DFT results

We ran DFT (PBEsol) on SrTaNO2 (P4mm) (remark: doubtful) and found that its static dielectric constant κ is 52. In the lab, SrTaNO2 (alloy, I4/mcm) shows a static permittivity of 80 (film, capacitance). We ran DFT (PBEsol) on ZnIr2S4 (Fd-3m) (remark: doubtful) and found that its static dielectric constant κ is 14. We ran r2SCAN meta-GGA on Na₂InGaS₄ (#82) and found that its static dielectric constant κ is 8. When NaAg₂ScCl₆ (#148) ([11̄00] axis strained uniaxially by +1%) is calculated with r2SCAN meta-GGA, the static dielectric constant κ is 10. We ran DFT (PBEsol) on LiYTe2 (P3m1) and found that its static dielectric constant κ is 14. We ran DFT (PBEsol) on BaSiCl₄F₂ (#139) and found that its static dielectric constant κ is 7. We ran r2SCAN meta-GGA on YScGa₂O₄Se₂ (#107) and found that its static dielectric constant κ is 13. When BeCdSn₂P₄ (#82) is calculated with r2SCAN meta-GGA (remark: doubtful), the static dielectric constant κ is 13. When SrPdO3 (C2/m) is calculated with DFT (PBEsol), the static dielectric constant κ is 17. We ran DFT (PBEsol) on Zn₅S₂Se₂Te (#119) (remark: doubtful) and found that its static dielectric constant κ is 10. We ran DFT (PBEsol) on Al₂SiO₅ (#63) and found that its static dielectric constant κ is 11. Measurements on Al2SiO5 (sillimanite, Pnma) find a static permittivity of 9.3. We ran r2SCAN meta-GGA on InGa₂Al₂As₅ (#8) (remark: doubtful) and found that its static dielectric constant κ is 12. We ran DFT (PBEsol) on CaBeSi (F-43m) (remark: doubtful) and found that its static dielectric constant κ is 16. We ran DFT (PBEsol) on Sr2ScNbO6 (Fm-3m) and found that its static dielectric constant κ is 235. We ran DFT (PBEsol) on Sb₃AsN₄O₄ (#1) and found that its static dielectric constant κ is 8. We ran r2SCAN+D3(BJ)-ATM on Na₃HF₂ (#71) and found that its static dielectric constant κ is 5. When CsAcSe₂ (#194) is calculated with r2SCAN meta-GGA, the static dielectric constant κ is 11. When NbN (I41md) is calculated with DFT (PBEsol) (remark: doubtful), the static dielectric constant κ is 27. We ran DFT (PBEsol) on Rb₂TeO₄ (#121) and found that its static dielectric constant κ is 4. We ran r2SCAN meta-GGA on Mg₄Cd₂TeSe₅ (#1) ([001] axis strained uniaxially by +2%) and found that its static dielectric constant κ is 8. When MgCd₂HgS₂Se₂ (#6) is calculated with DFT (PBEsol) (remark: doubtful), the static dielectric constant κ is 12. When SrMg5Te6 (C2/m) is calculated with DFT (PBEsol), the static dielectric constant κ is 24. When InAl₂GaSb₄ (#82) is calculated with DFT (PBEsol) (remark: doubtful), the static dielectric constant κ is 16. We ran r2SCAN meta-GGA on BeCd₂ZnTe₄ (#160) and found that its static dielectric constant κ is 10.